Simulation summary

Task: estimate the HSE06 result for SnCdS (P3m1) (+1.2% biaxial strain in the (0001) plane).
Answer: density of states N(E) averaged over approximately E_F ± 0.2 eV 0.266 states/eV per atom and Fermi velocity averaged over the Fermi surface 7.745 10⁵ m/s

Q: What does PBEsol give for PdTe (F-43m)?
A: The volume is 26 A^3/atom.
Measurements on PdTe (P63/mmc) find a volume of 21.17 Å³/atom (diffraction).